Simulation summary

cuprite-type Ag2O, (110) plane strained biaxially by +0.8% / MACE-MPA-0+D3(BJ) (machine-learned potential) / volume 18.1 Å³/atom; vs experiment: unstrained Ag2O (Pn-3m): volume = 17.98 Å³/atom (diffraction)
Sc2AlN3 (R3, no. 146) / PET-OMat-S+D3(BJ) (machine-learned potential) / energy of formation -1.71 eV/atom